How well do first-principles methods describe La3SnN (Pm-3m)?

Lattice constant a
- expt.: 5.095 Å (cubic antiperovskite)
- expt.: 5.095 Å (X-ray powder diffraction)
- calculated, r²SCAN: 5.111 Å